## Y<sub>2</sub>PbC (space group #194)
HSE06 results
density of states within about 0.2 eV of the Fermi level: 0.352 states/eV per atom
shear modulus (Hill average): 52.09 GPa
Young's modulus (Hill average): 128.3 GPa
elastic constant C11: 160.1 GPa
elastic constant C12: 47.12 GPa
elastic constant C13: 37.56 GPa

## SrPdO3 (space group P63/mmc)
BEEF-vdW results
hole mass (harmonic mean over directions): 2.323 m_e

## Ca2FeO3Cl (space group P4/nmm), +2% biaxial strain in the (001) plane, other dimensions held
r²SCAN results
density of states within about 0.4 eV of the Fermi level: 0.103 states/eV per atom
spin polarisation near the Fermi level: -45.12 %
largest spin moment on one atom: 4.012 μB
energy relative to the unstrained cell: 7.900 meV/atom
mean in-plane stress, positive in tension: 4.424 GPa
experimental value: unstrained Ca2FeO3Cl (P4/nmm): ordered moment = 3.89 μB (for Fe, 4 K, neutron powder diffraction)

## EuAgGa<sub>3</sub> (space group #107)
PET-OMat-S (machine-learned potential) results
remark: not the ground state
elastic constant C44: 25.25 GPa
Poisson's ratio (Hill average): 0.336
longitudinal speed of sound in a polycrystal: 3.302 km/s
transverse speed of sound in a polycrystal: 1.643 km/s
elastic Debye temperature: 198.1 K

## NbMnNi<sub>2</sub> (space group #139)
AM05 results
magnetic moment: 0.56 μB/atom

## CuAgAl2S3Te (space group Pm)
HSE06 results
volume: 22.6 Å³/atom

## Al<sub>2</sub>SSe<sub>2</sub> (space group #9), +1% uniaxial deformation along [001], cell otherwise fixed
r²SCAN results
electron effective mass: 0.28 m_e

## β-PbO (space group Pbcm), +1.6% uniaxial strain along [001]
GLLB-SC results
electron effective mass: 0.42 m_e

## Ti<sub>2</sub>TaOs (space group #123)
HSE06 results
density of states within about 0.2 eV of the Fermi level: 0.638 states/eV per atom

## rock-salt TbTe, -2% (110) biaxial strain
GGA-PBEsol results
remark: doubtful: the cells may be in different spin or electronic states, so their differences needn't come from the stated change
magnetic moment: 2.80 μB/atom

## BiSbSe<sub>3</sub> (space group #12)
PET-OMAD-S (machine-learned potential) results
remark: doubtful: it relaxed to a cell whose proportions differ from the given one's by over 8%; without LO-TO splitting
highest zone-center phonon: 186 cm-1

## Be<sub>3</sub>Cd<sub>3</sub>SeTe<sub>5</sub> (space group #156)
LDA results
remark: doubtful: it includes the strain energy of another functional's geometry
formation energy: -0.33 eV/atom

## C<sub>4</sub>H<sub>8</sub>Cl<sub>2</sub>N<sub>8</sub>Zn (space group #14), under an applied pressure of 3 GPa
HSE06+D3(BJ) results
computed band gap: 5.78 eV

## Rb<sub>2</sub>GeBr<sub>3</sub>Cl<sub>2</sub>I (space group #8), 50% unlike-species pairs, Cm ordering
PBE0 results
remark: doubtful: it includes the strain energy of another functional's geometry
energy relative to the Cm order with 60% unlike pairs: 1.458 meV/atom

## CoNi<sub>4</sub>Ru<sub>2</sub>Ge<sub>4</sub> (space group #156)
GGA-PBEsol results
volume: 12.7 Å³/atom

## GaAl<sub>2</sub>B<sub>2</sub>P<sub>5</sub> (space group #160)
r²SCAN results
volume: 16.8 Å³/atom

## rhombohedral calcium fluosilicate (space group #148), +2% uniaxial strain along [0001], other dimensions held
HSE06+BSE results
binding energy of the lowest direct exciton: 2.211 eV
reflectance at 589 nm: 2.857 %
refractive index at 589 nm: 1.407
refractive index at 193 nm: 1.577
extinction coefficient at 193 nm: 0.000

## In<sub>5</sub>GaP<sub>3</sub>Sb<sub>3</sub> (space group #156), +2.4% uniaxial strain parallel to [0001]
r²SCAN results
volume: 29.7 Å³/atom

## CuWS<sub>4</sub> (space group #13), under an applied pressure of 2 GPa
r²SCAN results
longest distance from Cu to its first shell of neighbours: 2.532 Å
change in volume: -2.912 %

## In<sub>2</sub>GaN<sub>3</sub> (space group #115)
r²SCAN results
hole mass (harmonic mean over directions): 0.113 m_e

## Pb<sub>5</sub>SnZnTe<sub>7</sub> (space group #160)
MACE-MPA-0 (machine-learned potential) results
formation energy: -0.37 eV/atom

## Cr<sub>3</sub>WTi<sub>2</sub>C<sub>6</sub> (space group #12)
SevenNet-0 (machine-learned potential) results
remark: without LO-TO splitting
highest zone-center phonon: 706 cm-1

## PuSb (space group #225), +1.5% (001) biaxial strain
LDA results
volume: 29.0 Å³/atom
experimental value: unstrained PuSb (Fm-3m): volume = 30.15 Å³/atom (diffraction)

## cubic BaTiO3 (space group Pm-3m), at 4 GPa
r²SCAN results
electron effective mass: 0.63 m_e
experimental value: BaTiO3 (phase not stated) at ambient pressure: electron mass = 10 m_e (smallest effective mass, slightly oxygen-deficient)

## HfTi<sub>2</sub>PdNi<sub>3</sub>P<sub>4</sub> (space group #6), under an applied pressure of 8 GPa
r²SCAN results
longest distance from Ni to its first shell of neighbours: 2.848 Å
change in volume: -4.207 %

## Sc<sub>4</sub>FePd<sub>2</sub>Zn (space group #166)
GGA-PBEsol results
remark: without LO-TO splitting
highest zone-center phonon: 257 cm-1

## Sc4CSb2 (space group I4/mmm)
LDA results
volume: 19.6 Å³/atom

## InAl<sub>5</sub>As<sub>3</sub>P<sub>3</sub> (space group #156), under an applied pressure of 6 GPa
HSE06 results
lattice constant a: 3.898 Å
lattice constant c: 19.17 Å
density: 3.735 g/cm³
mean distance to the nearest neighbour: 2.361 Å
shortest distance from P to its first shell of neighbours: 2.322 Å
longest distance from P to its first shell of neighbours: 2.362 Å

## VFe8 (space group I4/mmm), +1.5% biaxial strain in the (001) plane, other dimensions held
GGA-PBEsol results
remark: doubtful
magnetic moment: 1.79 μB/atom

## Sc<sub>4</sub>TeS<sub>2</sub> (space group #63)
LDA results
density of states within about 0.4 eV of the Fermi level: 0.643 states/eV per atom

## Ca2SnPbAsP (space group P4mm)
r²SCAN results
density of states within about 0.2 eV of the Fermi level: 0.225 states/eV per atom

## C10H4Br2N4S4 (space group P21/c), at 4 GPa
r2SCAN+D3(BJ) results
electron effective mass: 1.49 m_e